First-principles data

In the lab, PtSb2 (Pa-3) shows a formation enthalpy of -161 kJ/mol, or -0.556 eV per atom (at 298 K, by direct synthesis calorimetry). DFT-r2SCAN predicts that pyrite-type platinum diantimonide has an E_form of -0.53 eV per atom.
r2SCAN+rVV10 predicts that monoclinic TlTaOCl4 [C2/m, #12] has an E_form of -1.87 eV per atom.
Measurements on CsCl (Pm-3m) find a formation enthalpy of -443.04 kJ/mol (298 K). DFT-PBE predicts that tetragonal cesium chloride (CsCl) [I4/mmm, #139] has an E_form of -1.96 eV per atom.
r2SCAN+rVV10 predicts that orthorhombic lithium cobalt molybdenum chloride LiCoMoCl6 [Pnn2, #34] has an E_form of -1.35 eV per atom.
r2SCAN+rVV10 gives monoclinic silver tricyanomethanide (AgC4N3) [C2/c, #15] an E_form of 0.54 eV per atom.
DFT-PBEsol gives cubic intermetallic PmPd6Bi [Fm-3m, #225] an E_form of -0.50 eV per atom.
DFT (LDA) predicts that orthorhombic intermetallic LuThPt2 [Pmmn, #59] has an E_form of -1.22 eV per atom.
r2SCAN+rVV10 gives orthorhombic cesium rubidium sulfide CsRbS [Pnma, #62] an E_form of -1.27 eV per atom.
DFT-r2SCAN predicts that tetragonal intermetallic Fe6NiRh [P4/mmm, #123] has an E_form of -0.09 eV per atom.
r2SCAN+rVV10 predicts that tetragonal barium iron copper arsenide BaFe2Cu4As2 [P4/mmm, #123] has an E_form of -0.24 eV per atom.
r2SCAN+U gives monoclinic nickel palladium chloride Ni2PdCl6 [C2/m, #12] an E_form of -0.88 eV per atom.
DFT-r2SCAN gives cubic intermetallic Mn2TaGa [Fm-3m, #225] an E_form of -0.15 eV per atom.
DFT-r2SCAN gives cubic lithium palladium hydride Li2PdH6 [Fm-3m, #225] an E_form of -0.24 eV per atom.
DFT-r2SCAN gives monoclinic sodium magnesium iodide NaMgI3 [C2/c, #15] an E_form of -1.29 eV per atom.
DFT-r2SCAN gives monoclinic potassium nickel phosphide KNi3P2 [C2/m, #12] an E_form of -0.50 eV per atom.
r2SCAN+rVV10 predicts that triclinic AgSbSeS [P-1, #2] has an E_form of -0.24 eV per atom.
In the lab, AsI3 (R-3) shows a formation enthalpy of -13.6 kcal/mol (298 K). r2SCAN+D4 predicts that orthorhombic arsenic triiodide (AsI3) [P212121, #19] has an E_form of -0.18 eV per atom.
DFT-PBEsol gives tetragonal lutetium iron silicide LuFe4Si2 [P42/mnm, #136] an E_form of -0.53 eV per atom.
DFT-PBE gives tetragonal hafnium vanadium germanide HfVGe [I4/mmm, #139] an E_form of -0.60 eV per atom.
DFT-PBE predicts that hexagonal intermetallic ScNi5 [P6/mmm, #191] has an E_form of -0.29 eV per atom.
DFT-PBE predicts that NaCoMnO4 [Imma] has an E_form of -1.47 eV per atom.
DFT-r2SCAN predicts that hexagonal zirconium beryllium carbide Zr2BeC2 [P63/mmc, #194] has an E_form of -0.79 eV per atom.
r2SCAN+rVV10 predicts that cubic potassium sodium antimonide KNa2Sb [Fm-3m, #225] has an E_form of -0.59 eV per atom.
DFT-r2SCAN predicts that monoclinic copper tungsten chloride Cu2WCl6 [P21/c, #14] has an E_form of -0.82 eV per atom.